Compound  Space group  Functional  Superconducting transition temperature from isotropic Eliashberg theory [K]  measured
tetragonal ThIr2Ge2  P4/nmm, #129  isotropic Eliashberg theory in PBEsol  2.9  -
cubic CaYTl2  Fm-3m, #225  isotropic Eliashberg theory in PBEsol  0.5  -
tetragonal LiZr3P4  I4/mmm, #139  isotropic Eliashberg theory in PBEsol  0.1  -
LuMg2 Laves phase  -  isotropic Eliashberg theory in PBEsol  0.1  -
hexagonal ScTiBe2Ge2  P63/mmc, #194  isotropic Eliashberg theory in PBEsol  0.0  -
tetragonal SrAuSi3  I4mm, #107  isotropic Eliashberg theory in r2SCAN  1.3  superconducting temperature 1.54 K (by magnetisation and transport measurements, on a polycrystal)
hexagonal PdPt3  P63/mmc, #194  isotropic Eliashberg theory in PBEsol  2.0  -
hexagonal Ti3Rh2In3  P-62m, #189  isotropic Eliashberg theory in PBEsol  0.0  -
LiAgB2  R3m  isotropic Eliashberg theory in PBEsol  13.8  -
tetragonal LuCuSb2  P4/nmm, #129  isotropic Eliashberg theory in PBEsol  0.1  -
YRhGeH  P4/nmm  isotropic Eliashberg theory in PBEsol  0.8  -
hexagonal LaAg3Al2  P6/mmm, #191  isotropic Eliashberg theory in PBEsol  1.6  -
NiAs-type cobalt monoantimonide  P63/mmc, #194  isotropic Eliashberg theory in PBEsol  0.0  CoSb (FeSe type, P4/nmm): superconducting temperature 14 K (monolayer film on SrTiO3 substrate, magnetic measurement)
trigonal LaTh2  P-3m1, #164  isotropic Eliashberg theory in PBEsol  5.5  -
BaPtAs  P-6m2  isotropic Eliashberg theory in PBEsol  5.3  -
tetragonal Hf2GeAs3  P-4m2, #115  isotropic Eliashberg theory in PBEsol  0.9  -